We ran PBE+U on TiFe2BaO6 (R-3c) and found that its unit-cell edge length a is 5.213 Å and its c lattice constant is 37.65 Å.
We ran DFT (PBEsol) on ordered LaCl1.5Br1.5 (Pm) and found that its unit-cell edge length a is 7.472 Å, its lattice parameter b is 4.376 Å, its c lattice constant is 7.736 Å, its density is 4.644 g/cc, its mean nearest-neighbor separation is 2.968 Å and its β (conventional cell) is 118.1 °.
When SnAuIn3 (Cm) (-2.4% biaxial strain parallel to (001)) is calculated with DFT (PBEsol), the unit-cell edge length a is 21.63 Å, the lattice parameter b is 3.413 Å, the c lattice constant is 3.201 Å, the density is 9.279 g/cc, the mean nearest-neighbor separation is 2.983 Å and the minimum first-shell coordination distance d_min of Sn is 3.088 Å.
When double perovskite TaLa2LiO6 (+1% biaxial strain parallel to (001)) is calculated with DFT (PBEsol), the unit-cell edge length a is 5.640 Å, the lattice parameter b is 5.817 Å, the c lattice constant is 9.619 Å, the density is 7.261 g/cc, the mean nearest-neighbor separation is 2.080 Å and the minimum first-shell coordination distance d_min of O is 1.987 Å. Experimentally, TaLa2LiO6 (P21/c) has a = 5.621, b = 5.776 Å (powder X-ray diffraction, on the paper's own axes).
We ran DFT (PBE) on MnCuO2 (P4/mmm) (at 1.5 GPa) and found that its unit-cell edge length a is 2.907 Å, its c lattice constant is 4.902 Å, its density is 6.033 g/cc, its mean nearest-neighbor separation is 2.056 Å, its minimum first-shell coordination distance d_min of Cu is 2.056 Å and its distance from copper to the furthest atom in its first coordination sphere is 2.056 Å. When MnCuO2 (crednerite, C2/m) at ambient pressure is measured, the density is 5.34 g/cm³.
When VN (P4/nmm) (at 8 GPa) is calculated with DFT (PBE), the unit-cell edge length a is 2.858 Å, the c lattice constant is 4.178 Å, the density is 6.319 g/cc, the mean nearest-neighbor separation is 2.030 Å, the minimum first-shell coordination distance d_min of N is 2.030 Å and the distance from nitrogen to the furthest atom in its first coordination sphere is 2.138 Å. Measurements on VN (NaCl type, Fm-3m) at ambient pressure find a density of 6.102 g/cm³ (X-ray density).
We ran r2SCAN meta-GGA on GaPtCa (Pnma) (uniaxial [100] strain of +1%) and found that its unit-cell edge length a is 7.164 Å, its lattice parameter b is 4.408 Å, its c lattice constant is 7.552 Å, its density is 8.492 g/cc, its mean nearest-neighbor separation is 2.724 Å and its minimum first-shell coordination distance d_min of Pt is 2.592 Å. As measured, GaPtCa (Pnma) has a = 7.184, b = 4.429, c = 7.595 Å (diffraction, on the paper's own axes).
We ran PBE+U on MnNi3Na3O8 (R-3m) and found that its unit-cell edge length a is 5.915 Å and its c lattice constant is 16.37 Å.
We ran DFT (PBEsol) on Al2GaBNP3 (Amm2) and found that its unit-cell edge length a is 3.476 Å, its lattice parameter b is 7.090 Å, its c lattice constant is 10.08 Å, its density is 3.227 g/cc and its mean nearest-neighbor separation is 1.962 Å.
We ran DFT (PBE) on Cd2Zn3Se4Te (Imm2) and found that its unit-cell edge length a is 4.229 Å, its lattice parameter b is 4.248 Å, its c lattice constant is 30.20 Å, its density is 5.292 g/cc, its mean nearest-neighbor separation is 2.575 Å and its minimum first-shell coordination distance d_min of Cd is 2.669 Å.
When BaZrPb2Se7 (Imma) (at 3 GPa) is calculated with DFT (PBEsol), the unit-cell edge length a is 8.409 Å, the lattice parameter b is 9.356 Å, the c lattice constant is 15.79 Å, the density is 6.393 g/cc, the mean nearest-neighbor separation is 2.786 Å and the minimum first-shell coordination distance d_min of Se is 2.694 Å.
When TaAlSr2O6 (P4/mmm) (+1.5% biaxial strain parallel to (001)) is calculated with r2SCAN meta-GGA, the unit-cell edge length a is 3.991 Å, the c lattice constant is 7.734 Å, the density is 6.459 g/cc, the mean nearest-neighbor separation is 2.090 Å, the minimum first-shell coordination distance d_min of Ta is 1.950 Å and the distance from tantalum to the furthest atom in its first coordination sphere is 1.995 Å.
When Zn3CdSTe3 (Pm) (+1% biaxial strain parallel to (001)) is calculated with DFT (PBE), the unit-cell edge length a is 10.39 Å, the lattice parameter b is 4.359 Å, the c lattice constant is 10.21 Å, the density is 5.205 g/cc, the mean nearest-neighbor separation is 2.571 Å and the minimum first-shell coordination distance d_min of Te is 2.656 Å.
When MnCrO4 (Cmmm) (at 5 GPa) is calculated with DFT (PBEsol), the unit-cell edge length a is 6.163 Å, the lattice parameter b is 6.167 Å, the c lattice constant is 2.838 Å, the density is 5.263 g/cc, the mean nearest-neighbor separation is 1.866 Å and the minimum first-shell coordination distance d_min of O is 1.866 Å.
We ran rev-vdW-DF2 on Pt2SSeTe2 (Pm) (-1% biaxial strain parallel to (001)) and found that its unit-cell edge length a is 4.930 Å, its lattice parameter b is 3.863 Å, its c lattice constant is 6.805 Å, its density is 9.691 g/cc, its mean nearest-neighbor separation is 2.568 Å and its minimum first-shell coordination distance d_min of S is 2.495 Å.
When Hf2Ta3C5 (R-3m) (at 3 GPa) is calculated with DFT (PBE), the unit-cell edge length a is 3.200 Å, the c lattice constant is 39.21 Å, the density is 13.75 g/cc, the mean nearest-neighbor separation is 2.254 Å, the minimum first-shell coordination distance d_min of Ta is 2.238 Å and the distance from tantalum to the furthest atom in its first coordination sphere is 2.246 Å.